Computed values

[PET-OMat-S (machine-learned potential)] rhombohedral InBSb2 (R3m, #160): volume = 26 Å³ per atom
[PET-OMat-S (machine-learned potential)] monoclinic Ga2Al2Sb3As (C2, #5): volume = 28 Å³ per atom
[DFT-PBE] beta-silicon nitride, at 9 gigapascals: volume = 10 Å³ per atom; vs measured: Si3N4 (P63/m) at ambient pressure: volume 10.39 Å³/atom (200 K, diffraction)
[DFT-PBEsol] trigonal Li3LaBi2 (P-3m1, #164), +2% equibiaxial strain in (0001): volume = 24 Å³ per atom; vs measured: unstrained Li3LaBi2 (P-3m1): volume 24.06 Å³/atom (200 K, diffraction)
[DFT (LDA)] PbCd3Se4 (Cm), +2.4% biaxial strain in the (100) plane: volume = 28 Å³ per atom
[DFT-PBEsol] trigonal Al5BAs6 (P3m1, #156): volume = 21 Å³ per atom
[PET-OMAD-S (machine-learned potential)] orthorhombic Sr3Ca3Au2ZnHg (Amm2, #38), +1.2% equibiaxial strain in (001): volume = 30 Å³ per atom
[MACE-MPA-0 (machine-learned potential)] rhombohedral nickel orthotellurate (R3, #146), -1% equibiaxial strain in (0001): volume = 11 Å³ per atom; vs measured: unstrained Ni3TeO6 (R3): volume 10.37 Å³/atom (292 K, diffraction)